Computed values

With r2SCAN meta-GGA, we obtain for cubic Br1 Cl3 Na4 (Pm$\bar{3}$m) a theoretical E$_g$^dir of 5.66 eV. Calculations on tetragonal Na4 O5 U1 (I4/m) with HSE06 hybrid DFT yield a theoretical E$_g$^dir of 4.16 eV, a theoretical band gap with SOC of 3.74 eV and a theoretical lowest direct energy gap with spin–orbit effects of 3.86 eV. Calculations on monoclinic Cs3 Na2 Np1 S6 (C2/m) with HSE06 hybrid DFT yield a theoretical E$_g$^dir of 1.75 eV, a theoretical band gap with SOC of 1.41 eV and a theoretical lowest direct energy gap with spin–orbit effects of 1.41 eV. Calculations on wurtzite indium arsenide with GW (G₀W₀@HSE06) yield a theoretical E$_g$^dir of 0.59 eV, a quasi-particle pole strength at the valence band top of 0.75, a quasiparticle residue at the bottom of the conduction band of 0.77, a theoretical band gap with SOC of 0.49 eV and a theoretical lowest direct energy gap with spin–orbit effects of 0.49 eV. As measured, InAs (wurtzite, P63mc) has a band gap of 0.48 eV (nanostructure, 10 K, polarized photocurrent spectroscopy) and a band gap of 0.44 eV (nanostructure, 300 K, polarized photocurrent spectroscopy). Calculations on triclinic K$_4$Mo$_3$O$_7$(O$_2$)$_4$·2H$_2$O (P$\bar{1}$) with HSE06 hybrid DFT yield a theoretical E$_g$^dir of 4.04 eV and a theoretical band gap with SOC of 4.03 eV. With HSE06 hybrid DFT, we obtain for BaPd3O4 (Pm-3n) a theoretical E$_g$^dir of 0.27 eV, a theoretical band gap with SOC of 0.20 eV and a theoretical lowest direct energy gap with spin–orbit effects of 0.20 eV. Calculations on orthorhombic K1 Na1 P3 (Fmmm) with HSE06 hybrid DFT yield a theoretical E$_g$^dir of 1.26 eV and a theoretical band gap with SOC of 0.98 eV. Calculations on orthorhombic La1 O8 Sr3 V2 (Amm2) with HSE06 hybrid DFT yield a theoretical E$_g$^dir of 1.76 eV. Calculations on Fe4S5 (P4/n) with HSE06 hybrid DFT yield a theoretical E$_g$^dir of 2.36 eV. With HSE06 hybrid DFT, we obtain for monoclinic Ca2 Mn1 Nb2 O8 (C2/c) a theoretical E$_g$^dir of 3.86 eV. With HSE06 hybrid DFT, we obtain for monoclinic B1 Se3 Tl3 (P2$_1$/m) a theoretical E$_g$^dir of 1.53 eV, a theoretical band gap with SOC of 1.10 eV and a theoretical lowest direct energy gap with spin–orbit effects of 1.18 eV. With HSE06 hybrid DFT, we obtain for monoclinic Al4 Mg1 O7 (C2/c) a theoretical E$_g$^dir of 6.17 eV and a theoretical band gap with SOC of 6.17 eV. Calculations on orthorhombic Ag1 K1 La2 S4 (Cmcm) with HSE06 hybrid DFT yield a theoretical E$_g$^dir of 2.42 eV and a theoretical band gap with SOC of 2.34 eV. With HSE06 hybrid DFT, we obtain for Rb5PdO2I (P4/mmm) a theoretical E$_g$^dir of 1.53 eV, a theoretical band gap with SOC of 1.36 eV and a theoretical lowest direct energy gap with spin–orbit effects of 1.49 eV. Calculations on orthorhombic Cu2 S2 Se1 Sn1 (Cmc2$_1$) with HSE06 hybrid DFT yield a theoretical E$_g$^dir of 0.60 eV, a theoretical band gap with SOC of 0.60 eV and a theoretical lowest direct energy gap with spin–orbit effects of 0.60 eV. With HSE06 hybrid DFT, we obtain for rhombohedral Cs3 Se8 Y3 Zr1 (R$\bar{3}$m) a theoretical E$_g$^dir of 2.17 eV, a theoretical band gap with SOC of 2.01 eV and a theoretical lowest direct energy gap with spin–orbit effects of 2.01 eV.